{"compound": "PdSb2", "space_group": "C2/c", "system": "-3.6% biaxial strain in the (001) plane", "method": "WC", "theoretical Eg [eV]": 0.00, "expt.": "unstrained PdSb2 (Pa-3): band gap 0 eV (a metal, no gap)"}
{"compound": "beta-NiAl", "system": "at 2 GPa", "method": "MEAM (force field)", "atomic volume [Å³/atom]": 11.8, "expt.": "NiAl (Pm-3m) at ambient pressure: volume 11.96 Å³/atom (diffraction)"}
{"compound": "Sc2Ti2O7", "space_group": "C2/m", "system": "-0.75% uniaxial strain along [100]", "method": "PBEsol", "atomic volume [Å³/atom]": 13.0}
{"compound": "tetragonal Fe5Co2PtNi2", "space_group": "P4mm", "method": "LDA", "theoretical Eg [eV]": 0.00}
{"compound": "CuInTe2", "space_group": "R-3m", "method": "PBE+D3", "electronic density of states near the Fermi level (within about 0.2 eV) [states/eV per atom]": 0.594, "⟨vF⟩ [10⁵ m/s]": 6.647}
{"compound": "monoclinic TaNbO5", "space_group": "Pm", "system": "+1% biaxial strain in the (010) plane", "method": "LDA", "remark": "doubtful", "mh* (harmonic average over directions) [m_e]": 2.138}
{"compound": "HfZr2N3", "space_group": "I4/mmm", "system": "-1% biaxial strain in the (100) plane", "method": "PET-MAD-S 1.6 (machine-learned potential)", "atomic volume [Å³/atom]": 11.8}
{"compound": "cubic Si5C3", "space_group": "P-43m", "method": "Tersoff (force field)", "remark": "without LO-TO splitting", "highest optical phonon frequency at Γ [cm⁻¹]": 1686}
{"compound": "wurtzite Si0.5Ge0.5", "space_group": "P6_3mc", "method": "PW91", "remark": "without LO-TO splitting", "highest optical phonon frequency at Γ [cm⁻¹]": 397, "expt.": "Si0.5Ge0.5 (diamond-type random alloy, Fd-3m): highest zone-centre phonon 490 cm⁻¹ (film, 300 K, Raman scattering)"}
{"compound": "ScIn2GaO6", "space_group": "P-6m2", "system": "at 4 GPa", "method": "PBE", "length of lattice vector a [Å]": 3.403, "unit-cell parameter c [Å]": 12.30, "D_calc [g cm⁻³]": 5.928, "average nearest-neighbor distance [Å]": 2.042, "smallest first-neighbour distance of indium [Å]": 2.213, "maximum distance from In to its first-shell neighbors [Å]": 2.231}
{"compound": "cubic RbWO3", "space_group": "Pm-3m", "method": "r2SCAN", "electronic density of states near the Fermi level (within about 0.2 eV) [states/eV per atom]": 0.209}
{"compound": "tetragonal Ga2Al2PAs3", "space_group": "P-4m2", "method": "PBEsol", "remark": "doubtful", "conduction-band effective mass [m_e]": 0.14}
{"compound": "PbMgS2", "space_group": "R3m", "method": "rev-vdW-DF2", "mh* (harmonic average over directions) [m_e]": 0.767}
{"compound": "α-CsCl", "space_group": "Pm-3m", "system": "+1.5% biaxial strain in the (110) plane, other dimensions held", "method": "PET-OMAD-S+D3(BJ) (machine-learned potential)", "strain energy per atom [meV/atom]": 2.198, "mean in-plane normal stress in the tension-positive convention [GPa]": 0.706}
{"compound": "hexagonal FeNbTe2Se2", "space_group": "P-6m2", "method": "rVV10", "atomic volume [Å³/atom]": 23.9}
{"compound": "monoclinic CSiO4", "space_group": "P2_1", "method": "revPBE", "theoretical Eg [eV]": 6.58}